First-principles data

1. ZrAuGa in F-43m, cubic, -0.75% uniaxial deformation along [001]: r2SCAN+rVV10 average volume per atom 20 Å³ per atom
2. LiAg2NbSe4 in P-42m, tetragonal: optB88-vdW average volume per atom 30 Å³ per atom
3. Ca4PbTe5 in I4/mmm: HSE06 hybrid DFT average volume per atom 33 Å³ per atom
4. As2S2Se in R-3m, rhombohedral: HSE06+D3 average volume per atom 21 Å³ per atom
5. MoTa3Nb2C3 in P3m1, trigonal: DFT (PBEsol) average volume per atom 13 Å³ per atom
6. Rh3CuAl4 in P4/mmm: LAK average volume per atom 14 Å³ per atom
7. Y4Te3Se4 in C2/m: r2SCAN meta-GGA average volume per atom 30 Å³ per atom
8. Ge3Sb4 in Fd-3m, cubic: r2SCAN+SOC average volume per atom 29 Å³ per atom
9. RbYS2 in P63/mmc, hexagonal, under biaxial strain of +0.75% in the (10-10) plane: r2SCAN meta-GGA average volume per atom 28 Å³ per atom [measured: unstrained RbYS2 (R-3m): volume = 26.95 Å³/atom (302 K, diffraction)]
10. RhSn2 in Fm-3m, +1% biaxial strain in the (001) plane: HSE06 hybrid DFT average volume per atom 21 Å³ per atom [measured: unstrained RhSn2 (I4/mcm): volume = 19.37 Å³/atom (diffraction)]
11. IrPt3Si8 in Pm-3m, cubic: MS-B86bl average volume per atom 16 Å³ per atom
12. Sr4CdHgAs4 in Cm, +1% biaxial strain in the (001) plane: DFT-LDA average volume per atom 27 Å³ per atom
13. Hf2MoPd in P4/mmm, tetragonal: HSE06 hybrid DFT average volume per atom 18 Å³ per atom
14. cubic Sr2Si, under biaxial strain of -0.8% in the (001) plane: DFT (PBEsol) average volume per atom 35 Å³ per atom [measured: unstrained Sr2Si (Pnma): volume = 33.35 Å³/atom (diffraction)]
15. CdGa2S4 in P-42m, tetragonal: HSE06 hybrid DFT average volume per atom 23 Å³ per atom [measured: CdGa2S4 (I-4): volume = 22.37 Å³/atom (diffraction)]
16. HfGeSi2O8 in Immm: PET-OMat-S (machine-learned potential) average volume per atom 10 Å³ per atom